DFT results

formula  symmetry  case  experiment  theory  result
mercury(II) cyanamide  P21/c, #14  uniaxial strain ε = +2.4% along [001]  unstrained HgCN2 (P21/c): volume = 15.25 Å³/atom (diffraction)  r2SCAN+rVV10  volume 15.2 Å³/atom
intermetallic Nb3Sc2Zn  P4/mmm, #123  -  -  PET-OMat-S (machine-learned potential)  lowest optical phonon at the zone centre (negative if imaginary) 61.02 cm⁻¹